Task: estimate the r2SCAN result for post-perovskite NaIrO3.
Answer: volume 11.2 Å3/atom

Q: What does r2SCAN give for DyMoB4 in Pbam?
A: The volume is 10.5 Å3/atom.

Task: estimate the r²SCAN+U result for Ni4CoO5 in I4/m.
Answer: volume 9.2 Å3/atom

Task: estimate the r²SCAN+rVV10 result for Ga2Se3 in I-4m2.
Answer: volume 25.6 Å3/atom
When Ga2Se3 (Cc) is measured, the volume is 24.56 Å³/atom (diffraction).